Task: estimate the optPBE-vdW result for TeSe2 (space group R-3m) (+1% uniaxial strain along [1-100]).
Answer: volume 29.7 Å³ per atom

Task: estimate the GGA-PBEsol result for Li$_3$CrMo$_2$O$_6$ (space group C2/m, no. 12) (remark: not the ground state; doubtful).
Answer: volume 8.8 Å³ per atom

Q: What does LDA give for Cs$_2$Ba$_2$BiSb (space group P$\bar{4}$m2, no. 115)?
A: The volume is 49.3 Å³ per atom.

Task: estimate the OFR2 result for Sr$_2$CdO$_3$ (space group Imm2, no. 44) (biaxially strained by +2.4% in the (001) plane).
Answer: volume 16.2 Å³ per atom

Task: estimate the LDA result for In$_2$GaAlP$_4$ (space group Pm, no. 6).
Answer: volume 22.3 Å³ per atom

Q: What does r²SCAN give for Mg$_2$Hg$_4$Se$_5$S (space group Cm, no. 8)?
A: The volume is 27.8 Å³ per atom.

Q: What does LDA give for Cs3RhF6 (space group R-3)?
A: The volume is 19.5 Å³ per atom.

Task: estimate the BEEF-vdW result for WVSi$_2$ (space group P$\bar{6}$m2, no. 187).
Answer: volume 14.2 Å³ per atom

Q: What does LDA give for CuGa$_2$S$_4$ (space group I$\bar{4}$, no. 82)?
A: The volume is 18.9 Å³ per atom.

Task: estimate the GGA-PBEsol result for M'-yttrium tantalate (space group P2/c, no. 13) (biaxially strained by +1% in the (100) plane).
Answer: volume 12.2 Å³ per atom
Experimentally, unstrained YTaO4 (P2/c) has a volume of 12.22 Å³/atom (diffraction).

Q: What does BEEF-vdW give for CuAsSe (space group Pnma)?
A: The volume is 22.9 Å³ per atom.
Measurements on CuAsSe (Pbcn) find a volume of 21.29 Å³/atom (diffraction).

Task: estimate the PET-OMAD-S+D3(BJ) (machine-learned potential) result for ordered BeS$_{0.5}$Se$_{0.5}$ (space group I$\bar{4}$2d, no. 122) ([100] axis strained uniaxially by +1.6%).
Answer: volume 15.1 Å³ per atom

Task: estimate the GGA-PBEsol result for TaMnIrAl (space group F-43m).
Answer: volume 13.9 Å³ per atom

Task: estimate the GGA-PBEsol result for LiCaN (space group P42/mmc).
Answer: volume 15.0 Å³ per atom

Task: estimate the HISS result for IrAl$_7$ (space group Cmmm, no. 65).
Answer: volume 15.0 Å³ per atom

Q: What does r²SCAN give for SrAu$_2$Sn (space group R$\bar{3}$m, no. 166)?
A: The volume is 25.6 Å³ per atom.